Task: estimate the HSE06@PBE result for a neutral P antisite on the Ga site in InGa2P3 (#119) (simulation box of 30 atoms).
Answer: calculated maximum gap around the Fermi energy 0.918 eV and calculated E_LUMO − E_HOMO 0.676 eV

Task: estimate the HSE06@PBE result for Sb on the Bi site in BaMg2Bi2 (#164) (1 in every 12 substituted).
Answer: calculated maximum gap around the Fermi energy 1.172 eV and calculated E_LUMO − E_HOMO 1.172 eV

Task: estimate the HSE06 hybrid DFT result for MgZn4O5 (I-4).
Answer: calculated maximum gap around the Fermi energy 2.925 eV and calculated E_LUMO − E_HOMO 2.925 eV
Measurements on Zn0.8Mg0.2O (alloy, wurtzite, P63mc) find an optical gap of 3.75 eV (film, 300 K, nominal composition, Mg fraction 0.1725 by EDX, Tauc plot of absorption).

Q: What does vdW-DF-cx give for a neutral S interstitial in Mo2SSe3 (P3m1) (24-atom cell)?
A: The calculated maximum gap around the Fermi energy is 0.213 eV and the calculated E_LUMO − E_HOMO is 0.213 eV.

Task: estimate the DFT (PBEsol) result for a neutral Ge antisite on the Si site (next to 4 Ge) in Ge5Si2 (#2) (simulation box of 28 atoms).
Answer: calculated maximum gap around the Fermi energy 0.384 eV and calculated E_LUMO − E_HOMO 0.384 eV

Task: estimate the PBE+D3(BJ) result for a neutral O vacancy defect (site 2 of 4) in Sn2GeSiO8 (#35) (simulation box of 24 atoms).
Answer: calculated maximum gap around the Fermi energy 1.531 eV and calculated E_LUMO − E_HOMO 1.531 eV

Q: What does HSE06 hybrid DFT give for Te on the Se site (next to 3 Mo) in WMoSe4 (#187) (1 in every 16 substituted)?
A: The calculated maximum gap around the Fermi energy is 1.251 eV and the calculated E_LUMO − E_HOMO is 1.251 eV.
As measured, Mo0.5W0.5Se2 (monolayer, P63/mmc) has an optical gap of 1.57 eV (monolayer, 300 K, photoluminescence).

Q: What does DFT (PBE) give for Si on the As site in InAl3AsPSb2 (#25) (1 in every 4 substituted)?
A: The calculated maximum gap around the Fermi energy is 0.524 eV and the calculated E_LUMO − E_HOMO is 0.000 eV.